First-principles data

Calculations on α-cristobalite silicon dioxide with SevenNet-l3i5 (machine-learned potential) yield a lowest optical phonon frequency at Γ (imaginary shown as negative) of 27.99 1/cm. With DFT-r2SCAN, we obtain for K3V3O8 in P-3m1 a largest atomic spin magnetic moment of 1.760 μB. With PBE+D3(BJ), we obtain for ordered W0.5Mo0.5Te2 in P21/m (+3% shear strain between [100] and [010]) a mean nearest-neighbour distance of 2.732 angstrom, a minimum first-shell distance around W of 2.714 angstrom and a distance from tungsten to the furthest atom in its first coordination sphere of 2.896 angstrom. Calculations on ordered In0.5Ga0.5N in P3m1 with LAK yield a directionally averaged hole effective mass (harmonic mean) of 0.288 m_e. Calculations on cuprous fluoride in P63mc with DFT-HSE06 yield a calculated lowest direct band-gap energy E_dir of 2.328 eV. Calculations on Ag2Mn9O19 in C2/m with PBE+U yield an average volume per atom of 12 Å³/atom. Calculations on zinc blende tin carbide in F-43m (-1.6% uniaxial strain along [110]) with DFT-PBEsol yield a strain energy of 3.122 meV atom⁻¹. Calculations on PdNiZn2 in P4/mmm with SevenNet-0 (machine-learned potential) yield an average volume per atom of 13 Å³/atom. Calculations on Sb2Si2O7 in Fd-3m with DFT-PBEsol yield a formation enthalpy of -1.9 eV atom⁻¹. With DFT-HSE06, we obtain for AgCu2Cl3 in I-4m2 a calculated energy band gap of 2.1 eV. With DFT-PBEsol, we obtain for hexagonal lanthana in P-3m1 (+0.75% biaxial strain in the (10-10) plane) an average volume per atom of 16 Å³/atom. When unstrained La2O3 (Ia-3) is measured, the volume is 18.62 Å³/atom (diffraction). With PBE+D3(BJ), we obtain for Ca2GaPb in Amm2 (remark: doubtful: it includes the strain energy of another functional's geometry) a formation enthalpy of -0.5 eV atom⁻¹. Calculations on AuCuSn2 in Imm2 (-3% biaxial strain in the (100) plane) with DFT-PBE yield a calculated energy band gap of 0.0 eV. With PET-MAD-S 1.6 (machine-learned potential), we obtain for Ga5AlN6 in Cm (at 2.5 GPa) an average volume per atom of 11 Å³/atom. Calculations on hcp Cr in P63/mmc with CHGNet 0.3.0 (machine-learned potential) yield a structural energy difference ΔE relative to the bcc phase of 119.5 meV atom⁻¹. Calculations on SnPtS4 in P2/m (-2% biaxial strain in the (001) plane) with GW (G₀W₀@PBE) yield a calculated energy band gap of 1.4 eV. Calculations on FePtAs in P-62m (-3.6% biaxial strain in the (0001) plane, other dimensions held) with DFT-PBE yield a mean nearest-neighbour distance of 2.459 angstrom, a minimum first-shell distance around Fe of 2.483 angstrom and a distance from iron to the furthest atom in its first coordination sphere of 2.852 angstrom. With MEAM (force field), we obtain for MnFe2 in Fmmm (-0.8% biaxial strain in the (010) plane) a strain energy of 1.434 meV atom⁻¹ and a half-trace of the in-plane stress tensor (compression negative) of -2.453 GPa. With DFT-PBE, we obtain for Ca2TiTaO6 in I4/m an electronic density of states near the Fermi level (within about 0.2 eV) of 0.259 states/eV per atom. Calculations on alpha-NbPd3 with DFT-PBE yield an average volume per atom of 16 Å³/atom. In experiments on it, the volume is 15.01 Å³/atom (diffraction). With DFT-PBEsol, we obtain for Na2GeO2 in C2/c a density of 2.983 g/cm^3, a mean nearest-neighbour distance of 2.014 angstrom, an a-axis length of 7.034 angstrom, a lattice constant b of 10.21 angstrom, a c-axis length of 5.556 angstrom and a ∠(a, c) of the conventional cell of 122.9 deg. With HSE06@PBE, we obtain for WO3 in Pm-3m a calculated energy band gap of 2.2 eV. Measurements on WO3 (phase not stated) find a band gap of 2.7 eV (indirect, approximate). Calculations on Al7As4Sb3 in R3m (+1% biaxial strain in the (0001) plane) with DFT-PBE yield a directionally averaged hole effective mass (harmonic mean) of 0.232 m_e, a strain energy of 2.029 meV atom⁻¹ and a half-trace of the in-plane stress tensor (compression negative) of 1.238 GPa. Calculations on copper diselenite in C2/c (-1.5% biaxial strain in the (010) plane) with r2SCAN+D3(BJ) (remark: not the ground state) yield a total magnetic moment per atom of 0.1 μB per atom. Calculations on YSc3Al2N6 in C2 (-2% biaxial strain in the (001) plane) with DFT-PBEsol (remark: doubtful) yield an electron effective mass m* of 0.29 m_e. With DFT-PBEsol, we obtain for Mg2SO in P4/mmm (+0.5% biaxial strain in the (001) plane) an average volume per atom of 14 Å³/atom. Calculations on NiFe in Pm-3m (at 5 GPa) with DFT-PBE yield an electronic density of states near the Fermi level (within about 0.2 eV) of 1.541 states/eV per atom, a DOS spin polarization near E_F of -81.01 % and a largest atomic spin magnetic moment of 2.749 μB. Measurements on Fe0.5Ni0.5 (alloy, Fm-3m) at ambient pressure find an ordered moment of 2.6 μB (for Fe, neutron diffraction and magnetometry). Calculations on Ca3Ga8 in Immm (-1% biaxial strain in the (001) plane) with PET-OMat-S (machine-learned potential) yield a strain energy of 1.274 meV atom⁻¹ and a half-trace of the in-plane stress tensor (compression negative) of -0.902 GPa. With GFN1-xTB (tight binding), we obtain for GeSi3 in P-4m2 (-4.5% biaxial strain in the (001) plane, other dimensions held) a strain energy of 60.36 meV atom⁻¹ and a half-trace of the in-plane stress tensor (compression negative) of -10.68 GPa. Calculations on Ga5AlAs6 in Cm with PET-OMat-S (machine-learned potential) yield a Θ_D (elastic) of 324.3 K. With MACE-MPA-0+D3(BJ) (machine-learned potential), we obtain for In3GaTeSe3 in P3m1 (+2% uniaxial strain along [11-20], other dimensions held) a strain energy of 2.390 meV atom⁻¹ and a uniaxial tensile stress (negative in compression) of 1.249 GPa. With DFT-PBEsol, we obtain for PbHg2ZnTe4 in Amm2 a formation enthalpy of -0.1 eV atom⁻¹.